Relaxed structures from a DFT study of Fe on Ge's site in GeSe2 (I-42d)

They can include metastable forms and reference structures, such as a clean host or a free molecule. Learned potentials proposed many of the starting structures, and made any amorphous part.

A periodic cell (16 Ge and 32 Se atoms), relaxed in DD-RSH-CAM:
48
Lattice="-11.5864 0 0 0 -11.5864 0 -5.7932 -5.7932 9.6418" pbc="T T T"
Ge -5.783 -11.582 0.022
Ge -5.781 -5.781 0.015
Se -10.151 -10.137 1.204
Se -4.364 -10.137 1.228
Se -7.202 -7.238 1.209
Se -1.399 -7.236 1.188
Se -10.15 -4.341 1.207
Se -4.364 -4.341 1.229
Se -7.202 -1.447 1.225
Se -1.403 -1.448 1.202
Ge -11.567 -8.679 2.401
Ge -5.78 -8.675 2.423
Ge -11.57 -2.892 2.41
Ge -5.78 -2.889 2.435
Se -10.12 -13.062 3.617
Se -4.325 -13.052 3.629
Se -13.013 -10.093 3.611
Se -7.219 -10.097 3.634
Se -10.117 -7.26 3.605
Se -4.325 -7.254 3.62
Se -13.016 -4.309 3.62
Se -7.22 -4.309 3.647
Ge -14.459 -14.472 4.828
Ge -8.687 -14.483 4.838
Ge -14.459 -8.673 4.82
Ge -8.685 -8.683 4.824
Se -13.035 -13.028 6.031
Se -7.268 -13.035 6.041
Se -10.105 -10.136 6.023
Se -4.287 -10.13 6.02
Se -13.04 -7.232 6.033
Se -7.271 -7.24 6.038
Se -10.112 -4.346 6.038
Se -4.291 -4.334 6.034
Ge -14.454 -11.572 7.231
Ge -8.681 -11.572 7.236
Ge -14.461 -5.785 7.238
Ge -8.688 -5.788 7.243
Se -7.226 -15.956 8.435
Se -15.905 -12.991 8.432
Se -13.011 -10.152 8.443
Se -7.219 -10.152 8.426
Se -15.912 -7.205 8.437
Se -13.015 -15.955 8.451
Se -10.115 -12.989 8.459
Se -10.121 -7.207 8.463
Ge -17.365 -17.375 9.641
Ge -17.36 -11.574 9.632

A periodic cell (1 Fe, 15 Ge and 32 Se atoms, charge -3, net moment 3 μB), relaxed in HSE06:
48
Lattice="-11.5864 0 0 0 -11.5864 0 -5.7932 -5.7932 9.6418" pbc="T T T"
Ge -5.799 -5.744 0.043
Fe -11.57 -0.043 0.018
Se -1.333 -7.222 1.12
Se -4.416 -10.153 1.185
Se -10.077 -10.078 1.177
Se -7.227 -7.253 1.186
Se -10.211 -4.364 1.185
Se -7.223 -1.45 1.243
Se -1.51 -1.515 1.208
Se -4.382 -4.328 1.279
Ge -11.452 -8.671 2.318
Ge -5.807 -8.696 2.41
Ge -11.766 -2.957 2.374
Ge -5.77 -2.839 2.5
Se -13.017 -10.062 3.447
Se -10.174 -13.139 3.494
Se -4.325 -7.27 3.551
Se -7.254 -4.311 3.62
Se -7.218 -10.072 3.705
Se -10.161 -7.213 3.684
Se -13.038 -4.369 3.729
Se -4.346 -13.093 3.755
Ge -14.408 -8.678 4.738
Ge -8.778 -2.92 4.789
Ge -8.705 -8.63 4.869
Ge -14.454 -14.531 5.1
Se -12.823 -12.719 5.947
Se -7.352 -13.035 5.975
Se -10.161 -10.16 5.982
Se -4.236 -10.119 5.952
Se -13.02 -7.247 5.953
Se -4.445 -4.64 6.027
Se -10.189 -4.377 5.971
Se -7.297 -7.193 6.091
Ge -8.722 -11.574 7.212
Ge -14.342 -11.501 7.178
Ge -14.574 -5.981 7.265
Ge -8.696 -5.673 7.292
Se -13.075 -16.024 8.344
Se -15.852 -12.985 8.275
Se -7.203 -10.16 8.336
Se -10.172 -7.187 8.398
Se -7.321 -15.916 8.507
Se -10.096 -12.968 8.538
Se -13.079 -10.076 8.593
Se -15.819 -7.373 8.574
Ge -5.727 -11.594 9.527
Ge -11.638 -5.8 9.612
